Sb2Se2Te (#160), substitutional Si on the Te site, 1 in 7
functional: HSE06+D3(BJ)
remark: doubtful: it includes the strain energy of another functional's geometry
energy of substitution: 1.86 eV

AgNi2Co3 (#187), (11-20)-oriented surface, 5.1 Å film
functional: DFT (PBEsol)
magnetic moment per atom: 1.08 μB/atom

Pd7Ag6 (R-3m)
functional: hybrid DFT (HSE06)
remark: doubtful
near-Fermi-level density of states (DOS, window half-width ≈ 0.4 eV): 0.367 states/eV per atom

ZnCuLa2Si2 (#187), (11-20)-oriented surface, 6.2 Å film
functional: DFT (r2SCAN)
near-Fermi-level density of states (DOS, window half-width ≈ 0.2 eV): 0.582 states/eV per atom

IrZr3N (#63), substitutional Hf on the Zr site (15-fold site), 1 in 18
functional: vdW-DF-cx
near-Fermi-level density of states (DOS, window half-width ≈ 0.4 eV): 0.610 states/eV per atom

Hf5ScN5 (#2)
functional: hybrid DFT (HSE06)
near-Fermi-level density of states (DOS, window half-width ≈ 0.4 eV): 0.263 states/eV per atom

CrRbCl3 (#2), neutral Cr monovacancy (4-fold site), 30-atom cell
functional: hybrid DFT (HSE06)
remark: not the ground state; doubtful
computed maximum bandgap in the neighbourhood of the Fermi energy: 2.238 eV

Pt2YLa2 (#127), neutral Y-on-La antisite defect, 30-atom cell, from the pure elements
functional: DFT (PBEsol)
E_form: -0.14 eV

Ba2Mg2AsPH2 (P31m)
functional: hybrid DFT (HSE06)
mass density: 4.127 g/cm³
average nearest-neighbor distance: 2.266 angstrom
a: 7.708 angstrom
cell parameter along the c axis: 10.12 angstrom
average nearest-neighbor distance around As (CN = 3): 2.632 angstrom
average nearest-neighbor distance around P (CN = 3): 2.567 angstrom

Nb2TaGe2 (#127), (101)-oriented surface, 9.4 Å film
functional: hybrid DFT (HSE06)
computed E_gap: 0.00 eV

Zn3CdSe3Te (#156), (11-20)-oriented surface, 6.2 Å film
functional: HISS
computed Eg (direct): 3.081 eV

Hg4SSe3 (Pmm2), P substituting for Se (site 1 of 2), 1 in 12
functional: r2SCAN+D4
energy of substitution: 1.25 eV

SnGeSi12 (#160)
functional: AM05
computed highest occupied to lowest unoccupied eigenvalue gap: 0.000 eV

ZnCuIrSr (#160), (11-20)-oriented surface, 6.4 Å film
functional: DFT (r2SCAN)
near-Fermi-level density of states (DOS, window half-width ≈ 0.2 eV): 0.487 states/eV per atom

Ni3La4Sb8 (#42), neutral Sb monovacancy (site 2 of 3), 30-atom cell
functional: DFT (r2SCAN)
mean radial shift ⟨Δr⟩ of the defect's first neighbours (negative if inward): -0.011 angstrom
maximum atomic displacement in the host lattice: 0.053 angstrom

epsilon-Ag3Sn (Pmmn)
functional: PET-OMat-S (machine-learned potential)
volume: 19.5 Å3/atom
experiment: volume 18.49 Å³/atom (diffraction)

Au5Ag2 (C2/c), (001) surface, 7.5 Å film
functional: hybrid DFT (HSE06)
remark: doubtful: it includes the strain energy of another functional's geometry
surface energy: 0.98 J/m2

TiAl2Cl8 (C2/c), neutral Al vacancy, 44-atom cell, from the pure elements
functional: r2SCAN+D3(BJ)
E_form: 1.55 eV

Ni2Ta2GeSi (#26), (010)-oriented surface, 7.1 Å film
functional: DFT (PBEsol)
surface energy: 2.63 J/m2

Cs2OsO2F4 (C2/m), (010) surface, 6.3 Å film
functional: DFT (PBEsol)
surface energy: 0.27 J/m2

TiAuAl (P63/mmc)
functional: PET-OMAD-S (machine-learned potential)
volume: 15.9 Å3/atom

ordered W0.4Mo0.6 (#139), (110)-oriented surface, 4.4 Å film
functional: r2SCAN+SOC
surface energy: 3.10 J/m2

HfW3Mo4N8 (Pm), C substituting for N (site 2 of 8), 1 in 16
functional: DFT (r2SCAN)
near-Fermi-level density of states (DOS, window half-width ≈ 0.4 eV): 0.348 states/eV per atom

SnFe2Sr2BaO9 (#164)
functional: DFT (r2SCAN)
elastic stiffness constant C44: 87.59 GPa
maximum local spin moment: 3.382 μ_B
isotropic Poisson ratio (VRH): 0.258
longitudinal sound velocity vl (polycrystalline): 6.843 km/s
transverse sound velocity vt of the polycrystalline aggregate: 3.906 km/s
Debye temperature from elastic constants: 560.4 K

Pt2Ir4Mo5W (#25), neutral Mo monovacancy (site 1 of 5), 48-atom cell
functional: r2SCAN+D3(BJ)
near-Fermi-level density of states (DOS, window half-width ≈ 0.4 eV): 0.675 states/eV per atom

Co3Y2Ge (#166), neutral Y monovacancy, 24-atom cell
functional: hybrid DFT (HSE06)
spin polarization P close to the Fermi level: -5.37 %
cell spin magnetic moment: 13.72 μ_B
maximum local spin moment: 1.877 μ_B

antiperovskite Cu4N (#221)
functional: DFT (r2SCAN)
computed E_gap: 0.00 eV

CuRu (#187), (11-20)-oriented surface, 5.2 Å film
functional: DFT (PBEsol)
surface energy: 2.48 J/m2

YSc2Pd3 (P4/mmm), (110) surface, 9.4 Å film
functional: HSEsol
near-Fermi-level density of states (DOS, window half-width ≈ 0.2 eV): 0.443 states/eV per atom

IrV11 (#71), (001)-oriented surface, 12.5 Å film
functional: DFT (r2SCAN)
work function Φ: 4.83 eV

GaInFeO4 (#74), neutral Ga monovacancy, 28-atom cell, from the pure elements
functional: DFT (PBEsol)
E_form: 2.83 eV

ZnRh2B (#11), neutral Rh-on-Zn antisite defect, 32-atom cell
functional: HISS
near-Fermi-level density of states (DOS, window half-width ≈ 0.4 eV): 0.254 states/eV per atom